DFT results

- tetragonal AgZr3 in I4/mmm: PET-MAD-S 1.6 (machine-learned potential) volume 21.2 Å³ per atom [measured: AgZr3 (P4/mmm): volume 20.78 Å³/atom (diffraction)]
- monoclinic Ge2BiSbSe5 in Cm: GW (G0W0@HSE06) computed band-gap energy 0.37 eV
- monoclinic Mg5NiO6 in C2/m: rigid-ion Morse (force field) volume 9.5 Å³ per atom
- HfNbSe4 in P2/m: rVV10 N(E) within ~0.4 eV of E_F 0.488 states/eV per atom
- trigonal Nb4Ti3Mo2 in P-3m1: DFT-PBEsol volume 16.5 Å³ per atom
- Rb2P3N3 in Fmmm: DFT (LDA) (remark: doubtful: it includes the strain energy of another functional's geometry) formation energy from the elements 0.02 eV per atom
- hexagonal BaPd2Al3 in P6/mmm: DFT-PBEsol frequency of the lowest Γ-point optical mode (negative values denote imaginary frequencies) 90.46 cm^-1
- hexagonal CsPbSb in P63mc: DFT-PBEsol (remark: doubtful) average electron effective mass 0.31 m_e
- tetragonal LaNiGa in P4/nmm: optB88-vdW formation energy from the elements -0.49 eV per atom
- tetragonal ordered CaS0.75Se0.25 in P4/mmm, at 1.5 GPa: DFT (r2SCAN) (remark: without LO-TO splitting) ω_max(Γ) 291 cm^-1
- Sr3AlPO3 in P63/mmc: r2SCANh computed direct band gap 1.811 eV
- Au3SnBi2 in Fmmm: DFT-PBEsol computed band-gap energy 0.00 eV
- GaAl4As3Bi2 in R3m: PET-OMAD-S (machine-learned potential) (remark: without LO-TO splitting) ω_max(Γ) 344 cm^-1
- trigonal LaSnSbO6 in P312: DFT-PBEsol (remark: doubtful) directional harmonic mean hole mass ⟨1/m_h*⟩⁻¹ 2.560 m_e
- hexagonal MoAs2 in P63/mmc, on the lattice of CrAs2: DFT (r2SCAN) N(E) within ~0.2 eV of E_F 0.124 states/eV per atom
- trigonal Ca2CdI6 in P-31m: PET-OMat-S+D3(BJ) (machine-learned potential) volume 38.2 Å³ per atom